Computed values

## AlGa5Se3S3, sheet
DFT-r2SCAN results
remark: doubtful
E_vac − E_VBM: 6.45 eV

## Ga2SeS, neutral antisite Se on the S sublattice (SeS) in a sheet, 48-atom supercell
DFT (LDA) results
E_vac − E_VBM: 5.69 eV

## 2H-aluminum nitride, (11-20) surface, 4.7 Å thin film
HSE06@PBE results
E_vac − E_VBM: 6.25 eV
lab value: AlN (P63mc): ionisation energy 9.5 eV (air-exposed epitaxial film, unchanged after sputter and anneal, synchrotron ARUPS)

## zinc silicon phosphide in P3m1, (11-20) surface, 7.6 Å thin film
DFT-PBE results
E_vac − E_VBM: 5.16 eV

## Sn2SeTe in R-3m, (11-20) surface, 4.3 Å thin film
DFT-PBE results
E_vac − E_VBM: 4.77 eV

## β-magnesium chloride, ultrathin sheet, 1 layer thick
DFT-r2SCAN results
E_vac − E_VBM: 8.67 eV

## ZnBe3Si4C4S4, ultrathin sheet
DFT-PBE results
remark: doubtful
E_vac − E_VBM: 4.46 eV

## Zn2SSe in P3m1, (11-20) surface, 7.9 Å thin film
PBEsol+D3(BJ) results
E_vac − E_VBM: 6.04 eV

## pseudobrookite-type magnesium dititanate, (001) surface, 14.8 Å thin film
DFT (LDA) results
E_vac − E_VBM: 6.36 eV

## Ca2BaAs2 in Cmc21, (100) surface, 6.9 Å thin film
DFT-PBEsol results
E_vac − E_VBM: 3.49 eV

## vacancy-ordered double perovskite cesium hexachlorostannate in Fm-3m, (111) surface, 6.2 Å thin film
DFT-r2SCAN results
E_vac − E_VBM: 7.13 eV

## β-GaSe in P63/mmc, sheet, 1 layer
PBE+D4 results
E_vac − E_VBM: 5.84 eV
lab value: GaSe (P-6m2): ionisation energy 5.4 eV (ultraviolet photoemission in ultrahigh vacuum)

## Sn3S4Se2, sheet
DFT-PBE results
remark: doubtful
E_vac − E_VBM: 6.29 eV

## Ga2CaP2 in P63/mmc, (11-20) surface, 3.9 Å thin film
PBE+D3 results
E_vac − E_VBM: 3.83 eV

## RuSeTe in Pmn21, (100) surface, 7.9 Å thin film
DFT-r2SCAN results
E_vac − E_VBM: 4.95 eV

## zinc-blende SiGe in F-43m, (110) surface, 9.9 Å film with H-terminated surfaces
RPBE results
E_vac − E_VBM: 4.52 eV

## In3P2As in Imm2, (100) surface, 8.4 Å film
r2SCAN+D4 results
E_vac − E_VBM: 5.35 eV

## NaSb in P21/c, (001) surface, 16.7 Å thin film
DFT-PBE results
E_vac − E_VBM: 3.45 eV

## w-boron nitride in P63mc, (10-10) surface, 6.6 Å thin film
DFT-HSE06 results
E_vac − E_VBM: 6.48 eV

## InScN2, (11-20) thin film, ca. 7 Å thick, outermost scandium exchanged for yttrium
DFT-r2SCAN results
E_vac − E_VBM: 4.25 eV

## CrVP2Se8 in C2, ultrathin sheet, 1 layer thick
DFT-HSE06 results
remark: doubtful: this k-mesh is coarse for a metal
E_vac − E_VBM: 5.89 eV

## Zn3MgO4 in Amm2, (010) surface, 7.9 Å thin film
WC results
E_vac − E_VBM: 5.92 eV

## Ge2SiC in P3m1, (11-20) surface, 7.0 Å thin film
DFT-r2SCAN results
E_vac − E_VBM: 4.67 eV

## Al2CS in P3m1, (11-20) surface, 3.5 Å thin film
HSE06@PBE results
E_vac − E_VBM: 5.82 eV

## Sr2KAsI2 in P-6m2, (11-20) surface, 4.5 Å thin film
PBEsol+D3(BJ) results
E_vac − E_VBM: 3.11 eV

## sodium chloride, (001) thin film, ~14 Å thick
DFT-r2SCAN results
E_vac − E_VBM: 7.03 eV

## SnPb4Se5 in I4/mmm, (110) surface, 12.1 Å thin film
DFT-PBEsol results
E_vac − E_VBM: 4.25 eV

## AlGaTe2, ultrathin sheet
DFT-PBE results
remark: doubtful
E_vac − E_VBM: 5.11 eV

## Ge2PBr, ultrathin sheet
DFT-HSE06 results
E_vac − E_VBM: 5.87 eV

## NbTaLi2O6 in R-3, (11-20) surface, 5.2 Å thin film
WC results
E_vac − E_VBM: 6.61 eV

## Al2TeSe in R3m, ultrathin sheet, N = 4 layers
LDA+SOC results
remark: doubtful
E_vac − E_VBM: 5.26 eV

## Cd2MgTe3 in P3m1, (11-20) surface, 9.3 Å thin film
HSE06@PBE results
E_vac − E_VBM: 5.93 eV